Cu3TaTe3Se (space group R3m) was studied in r2SCAN, where its density equals 6.76 g/cm³, its energy above competing phases equals 2 meV/atom and its cohesive energy equals 4.01 eV/atom. orthorhombic silver thiophosphate (space group Pmn2₁) was studied in r2SCAN+rVV10, where its calculated band gap equals 1.60 eV. When Ag3PS4 (Pmn21) is measured, the optical gap is 2.43 eV (at room temperature, by diffuse reflectance). Within r2SCAN, CaCuZnAl3 (space group P-6m2) is found to have a bulk modulus of 79 GPa. Within HSE06, GdYH2O2 (space group P-4m2) is found to have a calculated least direct gap of 4.97 eV and a calculated band gap with spin-orbit coupling of 4.69 eV. the (201̄) monoclinic NaV₂Te₄ surface (space group C2/m) was studied in PBEsol, where its work function equals 4.90 eV. half-Heusler ZrIrSb (carriers: holes) was studied in full matrix elements in PBEsol, on HSE06's bands, where its hole mobility from full matrix elements equals 160 cm²/(V s). Within r2SCAN, trigonal indium(III) iodide (space group P3̄) is found to have a net moment of 0.00 μB per atom. OI-titanium dioxide (space group Pbca) was studied in HSE06+D3, where its net moment equals 0.00 μB per atom. Within PBEsol, the (211) tetragonal HfZn₂Al surface (space group P4/mmm) is found to have a surface energy of 2.04 J/m². Within HSE06, rhombohedral HfW₂Be₂C₄ (space group R3̄m) (spin polarization neglected) is found to have an energy of formation of -0.37 eV per atom. Within r2SCAN, Ta2MoTc2 (space group Cmmm) is found to have a volume of 15.9 Å³ per atom. the (103) tetragonal Pt₅BeSi₂ surface (space group P4/nmm) was studied in r2SCAN, where its work function equals 5.06 eV. monoclinic Zn₃SiO₅ (space group P2₁) was studied in r2SCAN, for one domain at 0 K, where its size of the longitudinal piezoelectric coefficient d along c equals 9.0 pC/N. Within linear response in r2SCAN, tetragonal LaThRu₂As₂O₂ (space group P4mm) is found to have an electron-phonon coupling λ of 0.22. Within r2SCAN, cubic LiAgGe₂Cl₆ (space group Pa3̄) is found to have an energy of formation of -1.08 eV per atom. orthorhombic KHTe (space group Pbca) was studied in a calculation of effective masses (r2SCAN on HSE06+D3's structure, without spin-orbit coupling), where its distance from the electrons' edge to the other spin's equals 0.00 eV, its electrons' distance to the next band at their edge equals 0.21 eV, its holes' least distance to the next band, among the states near their edge equals 0.00 eV, its hole mass in the lightest direction equals 0.76 mₑ, its hole mass in the heaviest direction equals 3.35 mₑ and its distance from the holes' edge to the other spin's equals 0.00 eV. C16 Zr₂Ni (spin polarization neglected) was studied in r2SCAN, where its energy of formation equals -0.30 eV per atom. Experiment gives Zr2Ni (I4/mcm) a formation enthalpy of -93.5 kJ/mol (by direct synthesis calorimetry). tungstenite (tungsten disulfide) (space group P6₃/mmc) (temperature: 300) was studied in Boltzmann equation in r2SCAN+rVV10, where its mean lattice thermal conductivity in r2SCAN (with dispersion forces for layers and chains) at 300 K equals 135.80 W/(m K), its lattice thermal conductivity in its worst direction at 300 K by the Boltzmann equation in r2SCAN equals 3.90 W/(m K), its ratio of the best direction's lattice thermal conductivity to the worst's at 300 K by the Boltzmann equation in r2SCAN equals 51.74, its mean width of the phonons, as a share of their frequency, at 300 K by the Boltzmann equation in r2SCAN equals 0.13 % and its share of the lattice thermal conductivity that is tunnelling between modes at 300 K by the Boltzmann equation in r2SCAN equals 0.02 %. Within r2SCAN, MnV4S8 (space group F-43m) is found to have an energy of formation of -1.15 eV per atom. Within r2SCAN+rVV10, RbK2InAs2 (space group Pbcm) is found to have a lattice thermal conductivity in its best direction at 300 K by the Boltzmann equation in r2SCAN of 1.03 W/(m K). the (112̄) monoclinic Ni₄BeSi surface (space group C2/m) (spin polarization neglected) was studied in r2SCAN, where its work function equals 5.06 eV. Within r2SCAN+rVV10, monoclinic In₄PH₄I₅ (space group P2) is found to have a density of 4.77 g/cm³ and an energy above competing phases of 67 meV/atom. monoclinic bismuth disulfide (space group C2/m) was studied in derived from AMSET without the carriers' screening of phonons (r2SCAN's bands fitted to HSE06's, with spin-orbit coupling), and from the phonons' Boltzmann equation (r2SCAN+rVV10), where its peak figure of merit with electrons at 600 K for the lattice scaled from 300 K equals 0.35. Cs4Pb3Ge (space group P-43n) (temperature: 300) was studied in r2SCAN+rVV10, where its lattice thermal conductivity in its best direction at 300 K by the Boltzmann equation in r2SCAN equals 0.23 W/(m K), its mean lattice thermal conductivity with one isotope of each element at 300 K by the Boltzmann equation in r2SCAN equals 0.23 W/(m K), its share of the heat-carrying phonons' scattering that is by four-phonon collisions at 300 K by the Boltzmann equation in r2SCAN equals 8.8 %, its free path beyond which half of the heat is carried at 300 K by the Boltzmann equation in r2SCAN equals 26.6 nm, its lattice thermal conductivity along a at 300 K by the Boltzmann equation in r2SCAN equals 0.23 W/(m K) and its lattice thermal conductivity along b at 300 K by the Boltzmann equation in r2SCAN equals 0.23 W/(m K).